Task: estimate the DFT-PBEsol result for CdZnO2 (space group P3m1) (on the lattice of MgZnO2).
Answer: mean distance to the nearest neighbour 1.925 Å and mean distance from the Cd site to its 4 nearest neighbours 2.064 Å

Q: What does PW91 give for Zr2Fe3Ga (space group No. 194)?
A: The magnetic moment is 0.63 μB per atom.

Q: What does PBE0 give for ordered MgS0.5Se0.5 (space group No. 156)?
A: The computed smallest direct gap is 4.571 eV.

Task: estimate the DFT-PBE result for Hf5N5O2 (space group C2/m).
Answer: formation energy -2.03 eV per atom

Task: estimate the PET-OMat-S (machine-learned potential) result for BiAlO3 (space group No. 160) (at p = 2.5 GPa).
Answer: volume 11.3 Å³ per atom

Q: What does DFT-PBE give for Pd2NiCd (space group Pmm2) (spins alternating (010) planes) (remark: doubtful: it includes the strain energy of another functional's geometry)?
A: The energy relative to the ferromagnetic start is 10.68 meV per Ni atom.

Task: estimate the HSE06@PBE result for In2GaAl3P6 (space group P-4m2) (-3% biaxial strain in the (110) plane, other dimensions held).
Answer: computed band gap 2.02 eV

Q: What does DFT-PBEsol give for LiInHf2O6 (space group No. 25) (at p = 3 GPa)?
A: The longest distance from O to its first shell of neighbours is 2.298 Å and the change in volume is -3.078 %.

Experimentally, Sr0.5Ba0.5TiO3 (alloy, Pm-3m) has a smallest direct gap of 3.96 eV (film, optical transmittance).
Task: estimate the RPBE result for ordered Sr0.5Ba0.5TiO3 (space group No. 123) ((001) in-plane biaxial strain of +2%).
Answer: computed smallest direct gap 1.984 eV

Experimentally, Sn (alpha (diamond cubic), Fd-3m) has a highest zone-centre phonon of 196.7 cm⁻¹ (film, 300 K, Raman mapping).
Q: What does PET-OMat-S (machine-learned potential) give for diamond cubic tin (remark: without LO-TO splitting)?
A: The highest zone-center phonon is 178 cm⁻¹.

Experiment gives unstrained BaTiO3 (phase not stated) an electron mass of 10 m_e (smallest effective mass, slightly oxygen-deficient).
Q: What does SCAN give for cubic BaTiO3 (space group Pm-3m) (-1.2% biaxial strain in the (001) plane)?
A: The electron effective mass is 0.63 electron masses.

Task: estimate the DFT-PBEsol result for ordered In0.5GaAl0.5O3 (space group No. 146) (remark: without LO-TO splitting).
Answer: highest zone-center phonon 662 cm⁻¹

Task: estimate the CHGNet 0.3.0 (machine-learned potential) result for VCoSi (space group Pnma) (-3% biaxial strain in the (100) plane).
Answer: energy relative to the unstrained cell 8.503 meV/atom and mean in-plane stress, positive in tension -4.513 GPa

Task: estimate the DFT-PBE result for Hf4AlN3 (space group No. 194).
Answer: volume 13.7 Å³ per atom

As measured, Ge (Fd-3m) has a bulk modulus of 77.8 GPa.
Task: estimate the DFT-PBEsol result for diamond-cubic Ge (space group Fd-3m).
Answer: bulk modulus 69 GPa

Q: What does DFT-PBE give for ordered GeS0.125Se0.875 (space group No. 6) ((001) in-plane biaxial strain of +1.5%)?
A: The computed band gap is 0.89 eV.

Task: estimate the PBE0@PBE result for Li2TaNbO6 (space group Amm2) (at 20 GPa).
Answer: computed smallest direct gap 6.031 eV

Q: What does GFN1-xTB (tight binding) give for In4GaAlN6 (space group No. 8) (uniaxially strained by -2% along [001])?
A: The volume is 15.5 Å³ per atom.

Q: What does rev-vdW-DF2 give for SbBN2 (space group No. 156)?
A: The lattice constant a is 2.872 Å, the lattice constant c is 21.89 Å, the density is 5.116 g/cm³ and the mean distance to the nearest neighbour is 1.819 Å.

Q: What does MS2 give for PtNi3 (space group No. 47) (uniaxially strained by +2.4% along [010])?
A: The computed band gap is 0.00 eV.

In experiments on unstrained ZnS (F-43m), the highest zone-centre phonon is 277.5 cm⁻¹ (16 K, Raman scattering).
Task: estimate the DFT-PBEsol result for zinc-blende ZnS (space group F-43m) (+0.75% uniaxial strain along [111]) (remark: without LO-TO splitting).
Answer: highest zone-center phonon 279 cm⁻¹

Measurements on unstrained CuBiS2 (Pnma) find a volume of 21.81 Å³/atom (diffraction).
Task: estimate the DFT-PBE result for emplectite (CuBiS2) (uniaxially strained by +1.5% along [100]).
Answer: volume 22.7 Å³ per atom

Q: What does DFT-PBEsol give for a sheet of SnS2 (on the lattice of PtS2)?
A: The ionization energy is 6.52 eV.

Task: estimate the DFT-PBE result for L12-ordered CuPt3.
Answer: lattice constant a 3.894 Å, density 18.24 g/cm³, mean distance to the nearest neighbour 2.754 Å, shortest distance from Pt to its first shell of neighbours 2.754 Å and longest distance from Pt to its first shell of neighbours 2.754 Å

Q: What does DFT-PBEsol give for a two-dimensional crystal of HfZrSeS3O2?
A: The hole mass (harmonic mean over directions) is 0.344 m_e.

Task: estimate the DFT-PBEsol result for a two-dimensional crystal of ordered Sn0.5Ge0.5Bi2Te4 (+3.6% in-plane biaxial strain).
Answer: electron effective mass 0.10 electron masses

Task: estimate the MACE-MPA-0 (machine-learned potential) result for BaMnSb2 (space group No. 139) (uniaxially strained by -0.75% along [001]).
Answer: energy relative to the unstrained cell 0.256 meV/atom and uniaxial stress, positive in tension -0.345 GPa

Task: estimate the DFT (LDA) result for ordered GaTe0.5Se0.25S0.25 (space group No. 156) (remark: doubtful: the gap is so narrow that the bands may be inverted).
Answer: hole mass (harmonic mean over directions) 0.202 m_e

Q: What does DFT (r2SCAN) give for HfCoNiSi2 (space group Cmme)?
A: The computed band gap is 0.00 eV.

Task: estimate the r2SCAN+rVV10 result for La2FeAlO6 (space group No. 148) ((0001) in-plane biaxial strain of +3%).
Answer: magnetic moment 0.50 μB per atom

Task: estimate the DFT (r2SCAN) result for Na3Mn6O13 (space group No. 12).
Answer: magnetic moment 0.86 μB per atom

In experiments on unstrained MgO (phase not stated), the band gap is 7.8 eV (bulk value, approximate).
Q: What does HSE03 give for wurtzite magnesium oxide (space group No. 186) (lattice fixed to that of ZnO)?
A: The computed band gap is 5.05 eV.